Compound & Space group & Case & Theory & Result & experimental value \\
\hline
Zr5Os & C2/m & - & a learned potential, harmonic, on a structure that the potential relaxed and DFT didn't & minimum optical mode frequency at Γ from a machine-learning force field (MLFF, imaginary modes negative) 77 cm^-1; maximum phonon frequency at Γ from a machine-learned interatomic potential (no NAC) 213 cm^-1; lowest cell-doubling zone-boundary phonon frequency (MLIP, imaginary modes shown as negative) 45 cm^-1; most negative phonon frequency (MLIP, 0 if no imaginary modes) 0 cm^-1; maximum phonon frequency (machine-learning potential) 219 cm^-1; first moment of the normalised phonon DOS from a machine-learned potential 136 cm^-1 & - \\
H3TaV & P4/nmm & element: H & PET-OMat, harmonic, on a structure that the potential relaxed and DFT didn't & minimum optical mode frequency at Γ from a machine-learning force field (MLFF, imaginary modes negative) 72 cm^-1; maximum phonon frequency at Γ from a machine-learned interatomic potential (no NAC) 1376 cm^-1; lowest cell-doubling zone-boundary phonon frequency (MLIP, imaginary modes shown as negative) 44 cm^-1; most negative phonon frequency (MLIP, 0 if no imaginary modes) 0 cm^-1; maximum phonon frequency (machine-learning potential) 1402 cm^-1; first moment of the normalised phonon DOS from a machine-learned potential 835 cm^-1 & - \\
Ge2SbSe6Tl & P1 & element: Tl & a learned potential, harmonic, on a structure that the potential relaxed and DFT didn't & minimum optical mode frequency at Γ from a machine-learning force field (MLFF, imaginary modes negative) 26 cm^-1; maximum phonon frequency at Γ from a machine-learned interatomic potential (no NAC) 310 cm^-1; lowest cell-doubling zone-boundary phonon frequency (MLIP, imaginary modes shown as negative) 8 cm^-1; most negative phonon frequency (MLIP, 0 if no imaginary modes) 0 cm^-1; maximum phonon frequency (machine-learning potential) 320 cm^-1; first moment of the normalised phonon DOS from a machine-learned potential 137 cm^-1 & - \\
CaLaLiN2 & P3m1 & - & a learned potential, harmonic, on a structure that the potential relaxed and DFT didn't & minimum optical mode frequency at Γ from a machine-learning force field (MLFF, imaginary modes negative) 108 cm^-1; maximum phonon frequency at Γ from a machine-learned interatomic potential (no NAC) 521 cm^-1; lowest cell-doubling zone-boundary phonon frequency (MLIP, imaginary modes shown as negative) 58 cm^-1; most negative phonon frequency (MLIP, 0 if no imaginary modes) 0 cm^-1; maximum phonon frequency (machine-learning potential) 562 cm^-1; first moment of the normalised phonon DOS from a machine-learned potential 281 cm^-1 & - \\
AgCs2F6Ga & R-3m & - & a learned potential, harmonic, on a structure that the potential relaxed and DFT didn't & minimum optical mode frequency at Γ from a machine-learning force field (MLFF, imaginary modes negative) -32 cm^-1; maximum phonon frequency at Γ from a machine-learned interatomic potential (no NAC) 584 cm^-1; lowest cell-doubling zone-boundary phonon frequency (MLIP, imaginary modes shown as negative) -32 cm^-1; most negative phonon frequency (MLIP, 0 if no imaginary modes) -32 cm^-1; maximum phonon frequency (machine-learning potential) 584 cm^-1 & - \\
AuBiLi & F-43m & - & PET-MAD, harmonic (on a structure that the potential relaxed and DFT didn't) & minimum optical mode frequency at Γ from a machine-learning force field (MLFF, imaginary modes negative) 109 cm^-1; maximum phonon frequency at Γ from a machine-learned interatomic potential (no NAC) 243 cm^-1; lowest cell-doubling zone-boundary phonon frequency (MLIP, imaginary modes shown as negative) 34 cm^-1; most negative phonon frequency (MLIP, 0 if no imaginary modes) 0 cm^-1; maximum phonon frequency (machine-learning potential) 276 cm^-1; first moment of the normalised phonon DOS from a machine-learned potential 139 cm^-1 & - \\
RbCu3Se2 & R-3m & element: Cu & PET-OMAD, harmonic (on a structure that the potential relaxed and DFT didn't) & minimum optical mode frequency at Γ from a machine-learning force field (MLFF, imaginary modes negative) 48 cm^-1; maximum phonon frequency at Γ from a machine-learned interatomic potential (no NAC) 339 cm^-1; lowest cell-doubling zone-boundary phonon frequency (MLIP, imaginary modes shown as negative) 30 cm^-1; most negative phonon frequency (MLIP, 0 if no imaginary modes) 0 cm^-1; maximum phonon frequency (machine-learning potential) 343 cm^-1; first moment of the normalised phonon DOS from a machine-learned potential 131 cm^-1 & - \\
As2Ba4O & I4mm & element: Ba & PET-OMAD, harmonic, on a structure that the potential relaxed and DFT didn't & minimum optical mode frequency at Γ from a machine-learning force field (MLFF, imaginary modes negative) 30 cm^-1; maximum phonon frequency at Γ from a machine-learned interatomic potential (no NAC) 253 cm^-1; lowest cell-doubling zone-boundary phonon frequency (MLIP, imaginary modes shown as negative) -23 cm^-1; most negative phonon frequency (MLIP, 0 if no imaginary modes) -23 cm^-1; maximum phonon frequency (machine-learning potential) 390 cm^-1 & - \\
B4IrV3 & I-4m2 & element: Ir & a learned potential, harmonic, on a structure that the potential relaxed and DFT didn't & minimum optical mode frequency at Γ from a machine-learning force field (MLFF, imaginary modes negative) 142 cm^-1; maximum phonon frequency at Γ from a machine-learned interatomic potential (no NAC) 882 cm^-1; lowest cell-doubling zone-boundary phonon frequency (MLIP, imaginary modes shown as negative) -57 cm^-1; most negative phonon frequency (MLIP, 0 if no imaginary modes) -57 cm^-1; maximum phonon frequency (machine-learning potential) 896 cm^-1 & - \\
I2N2NbTa & Pmm2 & - & PET-MAD, harmonic, on a structure that the potential relaxed and DFT didn't & minimum optical mode frequency at Γ from a machine-learning force field (MLFF, imaginary modes negative) 56 cm^-1; maximum phonon frequency at Γ from a machine-learned interatomic potential (no NAC) 607 cm^-1; lowest cell-doubling zone-boundary phonon frequency (MLIP, imaginary modes shown as negative) 17 cm^-1; most negative phonon frequency (MLIP, 0 if no imaginary modes) 0 cm^-1; maximum phonon frequency (machine-learning potential) 648 cm^-1; first moment of the normalised phonon DOS from a machine-learned potential 253 cm^-1 & - \\
O5V2 & P4/n & - & a learned potential, harmonic, on a structure that the potential relaxed and DFT didn't & minimum optical mode frequency at Γ from a machine-learning force field (MLFF, imaginary modes negative) 53 cm^-1; maximum phonon frequency at Γ from a machine-learned interatomic potential (no NAC) 1007 cm^-1; lowest cell-doubling zone-boundary phonon frequency (MLIP, imaginary modes shown as negative) -31 cm^-1; most negative phonon frequency (MLIP, 0 if no imaginary modes) -31 cm^-1; maximum phonon frequency (machine-learning potential) 1047 cm^-1 & O5V2 (Pmmn): highest zone-centre phonon = 992 cm⁻¹ (Raman spectroscopy) \\
Sr3CdZn5O9 & Cc & - & a learned potential, harmonic, on a structure that the potential relaxed and DFT didn't & minimum optical mode frequency at Γ from a machine-learning force field (MLFF, imaginary modes negative) 20 cm^-1; maximum phonon frequency at Γ from a machine-learned interatomic potential (no NAC) 594 cm^-1; lowest cell-doubling zone-boundary phonon frequency (MLIP, imaginary modes shown as negative) 20 cm^-1; most negative phonon frequency (MLIP, 0 if no imaginary modes) 0 cm^-1; maximum phonon frequency (machine-learning potential) 604 cm^-1; first moment of the normalised phonon DOS from a machine-learned potential 290 cm^-1 & - \\
Ge2ReTi2 & P4/mbm & element: Ge & a learned potential, harmonic, on a structure that the potential relaxed and DFT didn't & minimum optical mode frequency at Γ from a machine-learning force field (MLFF, imaginary modes negative) 78 cm^-1; maximum phonon frequency at Γ from a machine-learned interatomic potential (no NAC) 341 cm^-1; lowest cell-doubling zone-boundary phonon frequency (MLIP, imaginary modes shown as negative) -65 cm^-1; most negative phonon frequency (MLIP, 0 if no imaginary modes) -65 cm^-1; maximum phonon frequency (machine-learning potential) 357 cm^-1 & - \\
GeRhTa & Pnma & element: Ge & a learned potential, harmonic, on a structure that the potential relaxed and DFT didn't & minimum optical mode frequency at Γ from a machine-learning force field (MLFF, imaginary modes negative) 90 cm^-1; maximum phonon frequency at Γ from a machine-learned interatomic potential (no NAC) 293 cm^-1; lowest cell-doubling zone-boundary phonon frequency (MLIP, imaginary modes shown as negative) 58 cm^-1; most negative phonon frequency (MLIP, 0 if no imaginary modes) 0 cm^-1; maximum phonon frequency (machine-learning potential) 300 cm^-1; first moment of the normalised phonon DOS from a machine-learned potential 178 cm^-1 & - \\
LuPdCd & P-62m & - & a learned potential, harmonic, on a structure that the potential relaxed and DFT didn't & minimum optical mode frequency at Γ from a machine-learning force field (MLFF, imaginary modes negative) 65 cm^-1; maximum phonon frequency at Γ from a machine-learned interatomic potential (no NAC) 180 cm^-1; lowest cell-doubling zone-boundary phonon frequency (MLIP, imaginary modes shown as negative) 35 cm^-1; most negative phonon frequency (MLIP, 0 if no imaginary modes) 0 cm^-1; maximum phonon frequency (machine-learning potential) 196 cm^-1; first moment of the normalised phonon DOS from a machine-learned potential 104 cm^-1 & - \\
Li2PPd & P6_3/mmc & - & a learned potential, harmonic, on a structure that the potential relaxed and DFT didn't & minimum optical mode frequency at Γ from a machine-learning force field (MLFF, imaginary modes negative) 40 cm^-1; maximum phonon frequency at Γ from a machine-learned interatomic potential (no NAC) 429 cm^-1; lowest cell-doubling zone-boundary phonon frequency (MLIP, imaginary modes shown as negative) -18 cm^-1; most negative phonon frequency (MLIP, 0 if no imaginary modes) -38 cm^-1; maximum phonon frequency (machine-learning potential) 434 cm^-1 & - \\
GeIrTi & Pnma & element: Ge & a learned potential, harmonic, on a structure that the potential relaxed and DFT didn't & minimum optical mode frequency at Γ from a machine-learning force field (MLFF, imaginary modes negative) 76 cm^-1; maximum phonon frequency at Γ from a machine-learned interatomic potential (no NAC) 304 cm^-1; lowest cell-doubling zone-boundary phonon frequency (MLIP, imaginary modes shown as negative) 54 cm^-1; most negative phonon frequency (MLIP, 0 if no imaginary modes) 0 cm^-1; maximum phonon frequency (machine-learning potential) 307 cm^-1; first moment of the normalised phonon DOS from a machine-learned potential 182 cm^-1 & - \\
CaCsSbTe3 & Cmcm & element: Cs & a learned potential, harmonic, on a structure that the potential relaxed and DFT didn't & minimum optical mode frequency at Γ from a machine-learning force field (MLFF, imaginary modes negative) 19 cm^-1; maximum phonon frequency at Γ from a machine-learned interatomic potential (no NAC) 223 cm^-1; lowest cell-doubling zone-boundary phonon frequency (MLIP, imaginary modes shown as negative) -19 cm^-1; most negative phonon frequency (MLIP, 0 if no imaginary modes) -19 cm^-1; maximum phonon frequency (machine-learning potential) 230 cm^-1 & - \\
AlBr6Hg2Na & P1 & - & a learned potential, harmonic, on a structure that the potential relaxed and DFT didn't & minimum optical mode frequency at Γ from a machine-learning force field (MLFF, imaginary modes negative) 26 cm^-1; maximum phonon frequency at Γ from a machine-learned interatomic potential (no NAC) 417 cm^-1; lowest cell-doubling zone-boundary phonon frequency (MLIP, imaginary modes shown as negative) 8 cm^-1; most negative phonon frequency (MLIP, 0 if no imaginary modes) 0 cm^-1; maximum phonon frequency (machine-learning potential) 430 cm^-1; first moment of the normalised phonon DOS from a machine-learned potential 122 cm^-1 & - \\
Cs2CN4 & Pnma & - & a learned potential, harmonic, on a structure that the potential relaxed and DFT didn't & minimum optical mode frequency at Γ from a machine-learning force field (MLFF, imaginary modes negative) 19 cm^-1; maximum phonon frequency at Γ from a machine-learned interatomic potential (no NAC) 2095 cm^-1; lowest cell-doubling zone-boundary phonon frequency (MLIP, imaginary modes shown as negative) 10 cm^-1; most negative phonon frequency (MLIP, 0 if no imaginary modes) 0 cm^-1; maximum phonon frequency (machine-learning potential) 2114 cm^-1; first moment of the normalised phonon DOS from a machine-learned potential 399 cm^-1 & - \\
BaIn2Te4 & I-4 & element: Ba & PET-OMAD, harmonic (on a structure that the potential relaxed and DFT didn't) & minimum optical mode frequency at Γ from a machine-learning force field (MLFF, imaginary modes negative) 37 cm^-1; maximum phonon frequency at Γ from a machine-learned interatomic potential (no NAC) 172 cm^-1; lowest cell-doubling zone-boundary phonon frequency (MLIP, imaginary modes shown as negative) 17 cm^-1; most negative phonon frequency (MLIP, 0 if no imaginary modes) 0 cm^-1; maximum phonon frequency (machine-learning potential) 181 cm^-1; first moment of the normalised phonon DOS from a machine-learned potential 91 cm^-1 & - \\
KNaO3Sn2 & R32 & - & a learned potential, harmonic, on a structure that the potential relaxed and DFT didn't & minimum optical mode frequency at Γ from a machine-learning force field (MLFF, imaginary modes negative) 86 cm^-1; maximum phonon frequency at Γ from a machine-learned interatomic potential (no NAC) 666 cm^-1; lowest cell-doubling zone-boundary phonon frequency (MLIP, imaginary modes shown as negative) 56 cm^-1; most negative phonon frequency (MLIP, 0 if no imaginary modes) 0 cm^-1; maximum phonon frequency (machine-learning potential) 719 cm^-1; first moment of the normalised phonon DOS from a machine-learned potential 242 cm^-1 & - \\
Mn2NiV3 & Cmcm & element: Ni & a learned potential, harmonic, on a structure that the potential relaxed and DFT didn't & minimum optical mode frequency at Γ from a machine-learning force field (MLFF, imaginary modes negative) 79 cm^-1; maximum phonon frequency at Γ from a machine-learned interatomic potential (no NAC) 320 cm^-1; lowest cell-doubling zone-boundary phonon frequency (MLIP, imaginary modes shown as negative) 56 cm^-1; most negative phonon frequency (MLIP, 0 if no imaginary modes) 0 cm^-1; maximum phonon frequency (machine-learning potential) 333 cm^-1; first moment of the normalised phonon DOS from a machine-learned potential 215 cm^-1 & - \\
LaRe4Ge2 & Cmmm & element: Ge & a learned potential, harmonic, on a structure that the potential relaxed and DFT didn't & minimum optical mode frequency at Γ from a machine-learning force field (MLFF, imaginary modes negative) 109 cm^-1; maximum phonon frequency at Γ from a machine-learned interatomic potential (no NAC) 250 cm^-1; lowest cell-doubling zone-boundary phonon frequency (MLIP, imaginary modes shown as negative) 50 cm^-1; most negative phonon frequency (MLIP, 0 if no imaginary modes) 0 cm^-1; maximum phonon frequency (machine-learning potential) 273 cm^-1; first moment of the normalised phonon DOS from a machine-learned potential 161 cm^-1 & - \\